crystal & symmetry & case & method & remark & result & experimental value \\
\hline
Ca3Au4 & R-3 & - & DFT (r2SCAN) & - & magnetic moment 0.0 μB per atom & - \\
Bi$_{2}$WO$_{6}$ & Aea2 & - & DFT (r2SCAN) & - & average volume per atom 14 Å³ per atom & Bi2WO6 (Pca21): volume 13.53 Å³/atom (296 K, diffraction) \\
PHF$_{2}$ & P2$_{1}$2$_{1}$2$_{1}$ & - & r2SCAN+D4 & - & lattice energy 42.4 kJ/mol & - \\
phenakite-type Li$_{2}$BeF$_{4}$ & - & - & hybrid DFT (HSE06) & - & calculated band gap E$_{g}$ 10.1 eV & - \\
YRhSn & P$\bar{6}$2m & - & DFT (r2SCAN) & - & calculated density 8.21 g/cm³; signed distance to the hull of all other phases (positive above) -68 meV per atom; cohesion energy 5.23 eV/atom; DOS at the Fermi level 0.59 per eV per atom & - \\
EuSiF$_{6}$ & R$\bar{3}$m & - & DFT (r2SCAN) & the magnetic order is undecided & magnetic moment 0.9 μB per atom & - \\
YNb2V2Fe8 & P6/mmm & - & DFT (r2SCAN) & - & average volume per atom 14 Å³ per atom & - \\
ThMn$_{2}$Co$_{3}$ & P6/mmm & - & DFT (r2SCAN) & - & magnetic moment 1.7 μB per atom & - \\
Na$_{6}$Si$_{2}$O$_{7}$ & C2 & - & DFT (r2SCAN) & - & average volume per atom 13 Å³ per atom & - \\
Li3InO3 & P-31c & - & DFT (r2SCAN) & - & heat of formation -1.9 eV/atom & - \\
Sm2Pt2Cd & P4/mbm & - & DFT (PBE) & - & average volume per atom 23 Å³ per atom & - \\
BaMg$_{2}$Sb$_{2}$ & I4/mmm & - & hybrid DFT (HSE06) & - & calculated band gap E$_{g}$ 0.9 eV & - \\
NiP2O6 & P-31m & - & r2SCAN+U & - & average volume per atom 9 Å³ per atom & - \\
LuScIr$_{6}$B$_{4}$ & P6/mmm & - & DFT (r2SCAN) & - & average volume per atom 13 Å³ per atom & - \\
Mn$_{2}$TeO$_{6}$ & P$\bar{3}$1c & - & DFT (PBE) & - & calculated density 5.42 g/cm³; signed distance to the hull of all other phases (positive above) 129 meV per atom; cohesion energy 4.54 eV/atom & Mn2TeO6 (trirutile, P42/mnm): density 5.69 g/cm³ (powder, 293 K, pycnometry) \\
Ag$_{2}$(HF$_{2}$)F$_{5}$ & C2 & - & DFT (r2SCAN) & - & calculated band gap E$_{g}$ 1.3 eV & - \\
BaLuScO$_{4}$ & Cmcm & - & DFT (r2SCAN) & - & magnetic moment 0.0 μB per atom & - \\
LiBaPdAl & P4/nmm & - & DFT (PBE) & - & calculated density 4.03 g/cm³; signed distance to the hull of all other phases (positive above) 84 meV per atom; cohesion energy 3.07 eV/atom; DOS at the Fermi level 0.49 per eV per atom & - \\
LiCd2AlS4 & I-4 & - & DD-RSH-CAM with spin-orbit coupling & - & calculated band gap E$_{g}$ 4.2 eV & - \\
InCrO3 & Pnma & - & DFT (PBE) & - & max. atomic moment 2.32 μB; magnetization 0.00 T; energy by which FM order is favored over the best competing order -32 meV per magnetic atom & ordered moment 2.5 μB (for Cr, at 1.5 K, by neutron diffraction, on a polycrystal) \\
SrRuSbF & P4/nmm & - & DFT (r2SCAN) & - & heat of formation -1.9 eV/atom & - \\
CsScHfO4 & P-1 & gap: HSE06, wavelength: 589, thickness: 500 & r2SCAN with independent particles and HSE06's gap, at 589 nm & - & index of refraction at λ = 589 nm (if hν is below the direct bandgap) 1.85; double refraction at 589 nm (if that is longer than the direct-gap wavelength) 0.113 & - \\
LaMgRh & P$\bar{6}$2m & - & DFT (PBE) & - & heat of formation -0.6 eV/atom & - \\
W2IrB2 & Cmmm & - & DFT (r2SCAN) & - & average volume per atom 11 Å³ per atom & - \\